When a freestanding sheet of MnZnCl4 [C2/m, No. 12] (2 layers) is calculated with rVV10, the valence band maximum below the vacuum level is 6.41 eV. We ran PET-MAD-S 1.6+D3(BJ) (machine-learned potential) on InGa2Sb3 [Imm2] (remark: without LO-TO splitting) and found that its highest optical phonon frequency at Γ is 218 1/cm. We ran DFT-PBEsol on Ti2SiGe [P-6m2] and found that its lowest optical-branch frequency at the BZ center (negative for an imaginary mode) is 179.6 1/cm. We ran DFT-PBE on a (010) film of WGeSi (about 8 Å thick ({001} on the underlying tetragonal axes)) and found that its electron work function is 4.37 eV. We ran PBE+D3 on the (001) face of α-cristobalite silica (5.3 Å film) and found that its conduction band minimum below the vacuum level is 3.89 eV. When SiO2 (amorphous) is measured, the electron affinity is 0.9 eV (300 K, approximate). When the (0001) surface of InCu3O2 [R-3m] (6.5 Å film) is calculated with WC, the valence band maximum below the vacuum level is 4.84 eV. We ran PET-OMat-S (machine-learned potential) on the (10-10) surface of CsMgCl3 [P63/mmc] (18.7 Å film) and found that its surface energy γ is 0.08 J/m2. We ran SevenNet-l3i5 (machine-learned potential) on the (010) surface of FeCoB2 [Pmc21] (11.7 Å film) and found that its surface energy γ is 2.55 J/m2. We ran WC on the (11-20) face of MnCo [P-6m2, No. 187] (3.7 Å film) (remark: doubtful) and found that its electron work function is 4.33 eV. We ran revPBE on the (100) face of HfNi2Si2 [I4/mmm, No. 139] (7.5 Å film) and found that its electron work function is 4.32 eV. We ran DFT-PBEsol on a neutral H_i center in TiRu3O8 [R-3, No. 148] (24-atom cell) and found that its electronic density of states near the Fermi level (within about 0.4 eV) is 0.612 states/eV per atom. When the (11-20) surface of Be3ZnS2Se2 [R3m] (9.0 Å film) is calculated with WC (remark: doubtful: it includes the strain energy of another functional's geometry), the surface energy γ is 0.53 J/m2. When niobium oxide arsenate (NbAsO5) [P4/nmm, No. 129] is calculated with DFT-PBE (remark: doubtful), the average distance between As and its 4 nearest neighbours is 1.703 Å. When a neutral Zn_i center in Zn6STe5 [P-4m2, No. 115] (24-atom cell) is calculated with DFT-HSE06, the calculated HOMO-LUMO energy gap ΔE_HL is 0.000 eV. We ran DFT-PBEsol on the (11-20) face of Ga2AlN3 [P3m1, No. 156] (9.5 Å film) and found that its surface energy γ is 2.09 J/m2. We ran DFT-PBE on Co2PtPdSi2 [P-4m2, No. 115] and found that its unit-cell parameter a is 3.904 Å and its lattice parameter c is 5.460 Å. When high-temperature clinoenstatite (MgSiO3) [C2/c] is calculated with LAK, the calculated widest gap in the density of states around E_F is 5.610 eV and the calculated HOMO-LUMO energy gap ΔE_HL is 5.610 eV. In the lab, MgSiO3 (enstatite, Pbca) shows a band gap of 8.8 eV (300 K, normal-incidence specular reflectance). When Ba4I7Cl [Pm, No. 6] is calculated with DFT (LDA), the transverse sound velocity v_t of the polycrystalline aggregate is 1.369 km/s and the Θ_D (elastic) is 137.4 K. When the (11-20) face of HfMoN2 [P-6m2, No. 187] (8.9 Å film) is calculated with DFT-PBE, the surface energy γ is 2.03 J/m2. We ran DFT-PBEsol on a film, in (11-20) orientation, of AlCu (about 10 Å thick, with Ga for the outermost Al) and found that its mean NN distance is 2.478 Å and its separation between a replacement atom and the closest atom in the rest of the thin film is 2.453 Å. When Ge5Si7 [P3m1, No. 156] is calculated with DFT-PBE, the unit-cell parameter a is 3.954 Å and the lattice parameter c is 19.34 Å. We ran DFT-PBE on InAlBi2 [R-3m, No. 166] and found that its unit-cell parameter a is 4.262 Å, its lattice parameter c is 22.29 Å, its ρ is 7.953 g cm⁻³, its mean NN distance is 3.020 Å and its shortest interatomic distance is 2.951 Å. We ran DFT (LDA) on a film, in (010) orientation, of TiPtSi2 (about 13 Å thick (on the ordered crystal's own axes), with Pd for the outermost Pt) and found that its electronic density of states near the Fermi level (within about 0.2 eV) is 0.515 states/eV per atom. When the (100) face of TiGeO4 [Pmn21, No. 31] (5.8 Å film) is calculated with DFT-PBEsol, the mean NN distance is 1.806 Å, the slab thickness between the outermost nuclei is 5.621 Å and the shortest interatomic distance is 1.785 Å. When a freestanding sheet of Bi4Sb2Se3Te6 [Cm, No. 8] (2 layers) is calculated with PBE+D3(BJ), the mean NN distance is 2.990 Å, the vertical distance between the top and bottom atoms is 17.29 Å and the mean interlayer d-spacing is 9.937 Å. When a neutral S_Se center (site 1 of 3) in Mo2SSe3 [P3m1, No. 156] (24-atom cell, from the pure elements) is calculated with DFT-r2SCAN (remark: doubtful: it includes the strain energy of another functional's geometry), the ΔE_f is -0.50 eV. We ran HSE06@PBE on the (110) face of zinc-blende magnesium oxide (8.0 Å film) and found that its calculated minimum vertical band gap is 4.720 eV. In the lab, bulk MgO (Fm-3m) shows a band gap of 7.8 eV. We ran GFN1-xTB (tight binding) on TiSnSi8C10 [R3m, No. 160] (remark: doubtful: the gap is so narrow that the bands may be inverted) and found that its effective mass of electrons is 1.67 m₀. When the (10-10) face of wurtzite magnesium sulfide [P63mc, No. 186] (7.0 Å film) is calculated with HSE06@PBE, the valence band maximum below the vacuum level is 7.17 eV. We ran DFT-PBEsol on the (110) face of LaSO [Cmce, No. 64] (8.0 Å film) and found that its conduction band minimum below the vacuum level is 1.75 eV. We ran PBE+D3 on Mg2Zn2S3Te [Amm2, No. 38] and found that its calculated widest gap in the density of states around E_F is 0.943 eV and its calculated HOMO-LUMO energy gap ΔE_HL is 0.943 eV. When TaSeTe [R3m, No. 160] is calculated with DFT-PBEsol, the electronic density of states near the Fermi level (within about 0.2 eV) is 0.815 states/eV per atom and the Fermi-surface average of v_F is 2.741 10⁵ m/s.